Simulation summary

HSE06 predicts that La3Si2O (space group C2/c, no. 15) has a theoretical E_gap of 0.00 eV.
DD-RSH-CAM with spin-orbit coupling predicts that GaAl2N3 (space group Cm, no. 8) has a theoretical E_gap of 5.40 eV. In experiments on GaAl2N3 (alloy, P63mc), the band gap is 4.87 eV (film, optical transmittance and reflectance).
r2SCAN predicts that La2Fe2Se5 (space group Cmc21) has a theoretical E_gap of 0.47 eV.
HSE06 predicts that Y4Te7 (space group C2/m, no. 12) has a theoretical E_gap of 1.06 eV.
an optimally tuned hybrid with spin-orbit coupling predicts that Cu2Ga2Se3S (space group C2) has a theoretical E_gap of 1.62 eV. Measurements on CuGaS0.5Se1.5 (alloy, I-42d) find an optical gap of 1.67 eV (absorption).
HSE06 predicts that LiSiS2 (space group P2/m, no. 10) has a theoretical E_gap of 2.95 eV.
r²SCAN+rVV10 predicts that Hg3BeTe4 (space group P-43m, no. 215) has a theoretical E_gap of 0.50 eV.
r2SCAN predicts that Ca3PN (space group Pm-3m, no. 221) has a theoretical E_gap of 1.14 eV.